{"compound": "alpha-PbAlO₄B", "observed": "volume 11.33 Å³/atom (diffraction)", "method": "r²SCAN", "volume per atom [A^3/atom]": 11.6}
{"compound": "Sr2Pd3In", "space_group": "R-3m", "method": "r²SCAN", "zz component of the Sr electric-field-gradient tensor in its principal axis system [×10²¹ V/m²]": 1.92, "EFG asymmetry parameter η at the Sr site": 0.00, "magnitude of the Sr quadrupole coupling constant [MHz]": 14.2, "highest ν_NQR(Sr) [MHz]": 2.36, "zz component of the Pd electric-field-gradient tensor in its principal axis system [×10²¹ V/m²]": -9.02, "EFG asymmetry parameter η at the Pd site": 0.38}
{"compound": "Sn₅AsTe₄", "space_group": "I4", "method": "r²SCAN+rVV10", "zz component of the As electric-field-gradient tensor in its principal axis system [×10²¹ V/m²]": -2.60, "EFG asymmetry parameter η at the As site": 0.00, "magnitude of the As quadrupole coupling constant [MHz]": 19.6, "highest ν_NQR(As) [MHz]": 9.78, "zz component of the Te electric-field-gradient tensor in its principal axis system [×10²¹ V/m²]": -4.89, "EFG asymmetry parameter η at the Te site": 0.44}
{"compound": "AgKF₄", "space_group": "I4/mcm", "method": "HSE06", "calculated Eg [eV]": 3.86}